Ge₂Si₃C₃Sn₂ in #160; PET-OMat-S (machine-learned potential); volume: 17.1 Å³ per atom
W2TiIrO8 in Cmm2; revTPSS (remark: doubtful: it includes the strain energy of another functional's geometry); energy of formation: -1.79 eV per atom
Al₄PAs₃ in #160, -3% (0001) biaxial strain; GGA-PBEsol; lattice constant a: 3.858 Å; lattice constant c: 39.66 Å; density: 3.542 g/cm³; mean distance to the nearest neighbour: 2.390 Å; shortest distance from Al to its first shell of neighbours: 2.364 Å; longest distance from Al to its first shell of neighbours: 2.451 Å
Sc2InGaO6 in Cm; SevenNet-0 (machine-learned potential) (remark: without LO-TO splitting); top optical phonon: 687 cm⁻¹
Nb₃RuCN₂ in #107; SevenNet-0 (machine-learned potential); energy of formation: -0.43 eV per atom
SnGe in #44, uniaxially strained by +3.6% along [010]; r²SCAN; density of states within about 0.2 eV of the Fermi level: 0.066 states/eV per atom; energy relative to the unstrained cell: 9.140 meV/atom; uniaxial stress, positive in tension: 2.834 GPa
lanthanum aluminate (LaAlO₃) in #74, +3.6% (001) biaxial strain; r²SCAN; lattice constant a: 5.548 Å; lattice constant b: 7.838 Å; lattice constant c: 5.279 Å; density: 6.189 g/cm³; mean distance to the nearest neighbour: 2.038 Å; shortest distance from O to its first shell of neighbours: 1.923 Å [measured: unstrained LaAlO3 (perovskite, R-3c): density 6.532 g/cm³ (from unit-cell volume)]
CdZn₃Se₄ in #156; GGA-PBE; density: 5.167 g/cm³; mean distance to the nearest neighbour: 2.505 Å; lattice constant a: 4.126 Å; lattice constant c: 13.62 Å; mean distance from the Se site to its 4 nearest neighbours: 2.538 Å
w-indium nitride; r²SCAN; bulk modulus: 140 GPa [measured: bulk modulus 125.5 GPa (wurtzite, X-ray diffraction)]
RuNiGe₂ in #123, -1.5% (001) biaxial strain; GGA-PBE; lowest optical phonon at the zone centre (negative if imaginary): 93.32 cm⁻¹
cubic BaF2 in Fm-3m; revPBE (remark: without LO-TO splitting); top optical phonon: 224 cm⁻¹ [measured: highest zone-centre phonon 240.9 cm⁻¹ (fluorite, single crystal, 300 K, Raman spectroscopy)]
Ga₂AsN₃ in #146; r²SCAN+D3(BJ); density of states within about 0.4 eV of the Fermi level: 0.137 states/eV per atom